## ZrSn3Se8 in P-3m1
DFT-r2SCAN results
remark: doubtful: it includes the strain energy of another functional's geometry
formation energy: -0.66 eV per atom

## InBP2 in P3m1
DFT-PBEsol results
formation energy: 0.15 eV per atom

## yttrium aluminum fluoride (YAl$_3$F$_{12}$) in Im-3m, no. 229
SevenNet-l3i5 (machine-learned potential) results
formation energy: -3.67 eV per atom

## TiCu$_2$Al intermetallic in P4mm, no. 99
PW91 results
remark: doubtful: it includes the strain energy of another functional's geometry
formation energy: -0.20 eV per atom

## ordered Ge$_{1.5}$Si$_{1.5}$N$_4$ in Imm2, no. 44
DFT (LDA) results
remark: doubtful: it includes the strain energy of another functional's geometry
formation energy: -0.98 eV per atom

## GeC$_3$ in Imm2, no. 44
DFT-PBEsol results
formation energy: 0.67 eV per atom

## palladium nickel germanide (PdNiGe$_2$) in Pmc2$_1$, no. 26
DFT-PBE results
remark: doubtful: it includes the strain energy of another functional's geometry
formation energy: -0.32 eV per atom

## LiTaO3 in C2/m
LAK results
remark: doubtful: it includes the strain energy of another functional's geometry
formation energy: -2.96 eV per atom
expt.: LiTaO3 (rhombohedral, R3c): formation enthalpy = -1416 kJ/mol (powder, 298 K, oxide melt solution calorimetry with thermochemical cycle)

## copper tin oxide (CuSnO$_2$) in P4mm, no. 99
MACE-MPA-0 (machine-learned potential) results
remark: doubtful: it includes the strain energy of another functional's geometry
formation energy: -0.95 eV per atom

## ordered SrZr$_{0.5}$Ti$_{0.5}$O$_3$ in P4mm, no. 99
rSCAN results
remark: doubtful: it includes the strain energy of another functional's geometry
formation energy: -3.55 eV per atom

## zirconium tin sulfide (ZrSnS$_4$) in P2/m, no. 10
PET-OMat-S+D3(BJ) (machine-learned potential) results
formation energy: -1.05 eV per atom

## hafnium tantalum telluride (HfTaTe$_4$) in P2/m, no. 10, nanosheet, number of layers: 1
r2SCAN+rVV10 results
formation energy: -0.56 eV per atom

## ordered Hf$_{0.5}$Zr$_{0.5}$O$_2$ in I4$_1$/a, no. 88
DFT-PBEsol results
remark: doubtful: it includes the strain energy of another functional's geometry
formation energy: -3.52 eV per atom

## Ca$_3$P$_2$O$_8$ in R-3m, no. 166
DFT-PBE results
formation energy: -2.79 eV per atom
expt.: Ca3P2O8 (β, R3c): formation enthalpy = -4120.8 kJ/mol (single crystal, 298 K)

## Ti$_2$SnS$_3$Se$_3$, nanosheet
DFT-PBE results
formation energy: -0.87 eV per atom

## ordered K$_5$AuAs$_{1.5}$P$_{0.5}$ in P3m1, no. 156
PET-OMAD-S (machine-learned potential) results
formation energy: -0.41 eV per atom

## PdPtGeSi in Pmn21
vdW-DF-cx results
remark: doubtful: it includes the strain energy of another functional's geometry
formation energy: -0.50 eV per atom

## Zr$_3$C$_2$N in P6$_3$22, no. 182
DFT (LDA) results
remark: doubtful: it includes the strain energy of another functional's geometry
formation energy: -1.30 eV per atom

## Sn$_2$NBr in Pmn2$_1$, no. 31
SCAN results
remark: doubtful: it includes the strain energy of another functional's geometry
formation energy: -0.18 eV per atom

## Nb$_2$Si$_3$C$_5$ in Imm2, no. 44
r2SCAN+D3(BJ)-ATM results
remark: doubtful: it includes the strain energy of another functional's geometry
formation energy: 0.06 eV per atom

## ordered InP$_{0.6}$As$_{0.4}$ in Cm, no. 8
DFT-PBEsol results
formation energy: -0.20 eV per atom

## SnSiGe2 in R3m
DFT (LDA) results
remark: doubtful: it includes the strain energy of another functional's geometry
formation energy: 0.09 eV per atom

## Cd5HgS3Se3 in Pm
DFT-PBE results
formation energy: -0.54 eV per atom

## molybdenum tungsten oxide (Mo$_2$WO$_9$) in P-3m1, no. 164
DFT-r2SCAN results
formation energy: -2.06 eV per atom

## NiClBr in R3m, no. 160, nanosheet, number of layers: 1
DFT-r2SCAN results
remark: doubtful: it includes the strain energy of another functional's geometry
formation energy: -0.91 eV per atom

## ordered Mg$_{0.5}$Zn$_{0.5}$SnO$_3$ in R3, no. 146
DFT-PBEsol results
formation energy: -1.97 eV per atom

## AgAl intermetallic in R-3m, no. 166
PET-OMat-S (machine-learned potential) results
formation energy: -0.06 eV per atom

## ordered W$_{0.5}$Mo$_{0.5}$SeTe in Pm, no. 6
DFT-PBE results
remark: doubtful: it includes the strain energy of another functional's geometry
formation energy: -0.30 eV per atom

## hafnium tin telluride (HfSn$_2$Te$_6$), nanosheet
DFT-PBEsol results
formation energy: -0.27 eV per atom

## ordered Ga$_{0.5}$Al$_{0.5}$As$_{0.5}$Sb$_{0.5}$ in P3m1, no. 156
DFT (LDA) results
formation energy: -0.25 eV per atom

## hafnium tin oxide (HfSn$_3$O$_8$) in P2/m, no. 10
DFT (LDA) results
remark: doubtful: it includes the strain energy of another functional's geometry
formation energy: -2.48 eV per atom

## ZrTiSi2 in Pmn21
PET-OMat-S (machine-learned potential) results
formation energy: -0.84 eV per atom